| formula | symmetry | case | method | calculated energy band gap [eV] | observed |
|---|---|---|---|---|---|
| ZrSnO4 | I-4m2 | (001) plane strained biaxially by +2.4%, remaining dimensions unchanged | r2SCAN meta-GGA | 3.52 | - |
| Ag4Zn2InGa | Cmmm | +1.5% [001] uniaxial strain | HSE06 hybrid DFT | 0.00 | - |
| Cs4TeHI | I4mm | - | DFT (PBEsol) | 2.10 | - |
| NiBi2 | C2/m | - | HSEsol | 0.00 | - |
| gadolinium oxyselenide (Gd2O2Se) | P-3m1 | - | RS-DDH | 3.22 | band gap 3.6 eV (powder) |
| CH3Cl | Cmc2_1 | P = 3 GPa | revM11 | 13.03 | - |
| Ni2Ga2Al | P-3m1 | - | GAM | 0.00 | - |
| KAgC2 | P4/mmm | - | PBE0 | 4.13 | - |
| BeHgPb2As4 | I-42m | on the lattice of BeHgSn2As4 | HSE06 hybrid DFT | 0.00 | - |
| SnGeSTe | Cm | - | DFT-LDA | 0.49 | - |
| Mg2ScAu | P4mm | - | HSE06 hybrid DFT | 0.00 | - |
| SrScAlTeSe3 | Aem2 | - | r2SCAN meta-GGA | 2.41 | - |